Relaxed structures from a DFT study of interstitial N in MgO (Fm-3m)

They can include metastable forms and reference structures, such as a clean host or a free molecule. Learned potentials proposed many of the starting structures, and made any amorphous part.

A periodic cell (Mg39NO39, charge -1), relaxed in r2SCAN with forces of up to 0.35 eV/Å left:
79
Lattice="-6.306 4.204 6.306 -6.306 -6.306 4.204 6.306 4.204 6.306" pbc="T T T"
Mg -0.01 0.002 0.008
O -2.121 -2.137 2.125
Mg -2.145 -0.111 2.142
O 0.012 -0.033 2.114
Mg -4.201 -4.227 4.191
O -4.216 -2.136 4.225
Mg -2.124 -2.135 4.241
Mg -4.231 -0.025 4.22
Mg -0.042 -0.012 4.215
O 0.011 2.094 4.238
Mg 2.094 2.092 4.234
O -2.129 -0.112 4.315
O -4.317 2.073 4.311
Mg -2.142 2.065 4.314
O -4.19 -4.224 6.325
Mg -4.201 -2.097 6.321
O -2.113 -2.143 6.342
Mg -6.301 0.006 6.316
O -4.2 0.006 6.339
Mg -2.12 -0.032 6.336
O -0.015 -0.014 6.318
O -6.348 2.094 6.344
Mg -4.241 2.088 6.335
O -2.113 2.092 6.337
Mg -0.007 2.092 6.321
O 2.089 2.082 6.322
O -4.201 4.181 6.32
Mg -2.112 4.201 6.313
O -0.021 4.191 6.311
Mg 2.085 4.189 6.348
O 4.192 4.166 6.297
Mg -6.207 -4.252 6.353
O -6.199 -1.995 6.354
O -8.417 -2.088 8.436
Mg -6.313 -2.112 8.403
O -4.203 -2.12 8.439
Mg -2.116 -2.139 8.417
Mg -8.419 -0.005 8.424
O -6.327 0.002 8.43
Mg -4.237 -0.019 8.411
O -2.123 -0.03 8.394
Mg 0.007 -0.026 8.399
Mg -6.317 2.088 8.43
O -4.229 2.085 8.409
Mg -2.118 2.1 8.4
O -0.035 2.062 8.402
Mg 2.055 2.062 8.438
O 1.988 4.089 8.433
Mg -4.207 4.176 8.42
O -2.12 4.215 8.388
Mg -0.038 4.155 8.432
Mg -2.151 -0.051 10.405
O 0.108 -0.053 10.397
O -2.154 2.207 10.396
O -8.419 -0.009 10.521
Mg -6.322 -0.017 10.514
O -4.239 -0.013 10.496
O -6.318 2.082 10.527
Mg -4.204 2.092 10.518
O -4.234 4.207 10.519
Mg -2.12 4.204 10.5
O -0.033 4.192 10.527
O -2.121 6.282 10.524
Mg -0.035 6.284 10.544
Mg -0.057 2.042 10.563
O -1.574 0.525 12.076
Mg -8.422 -0.019 12.622
O -6.347 -0.02 12.62
Mg -4.319 -0.043 12.649
Mg -6.323 2.089 12.62
O -4.239 2.111 12.615
Mg -4.229 4.199 12.613
O -2.12 4.218 12.622
Mg -2.123 6.29 12.63
Mg -2.147 2.2 12.655
N -2.415 -0.31 12.924
O -6.328 2.073 14.708
Mg -4.218 2.058 14.721
O -4.19 4.179 14.692
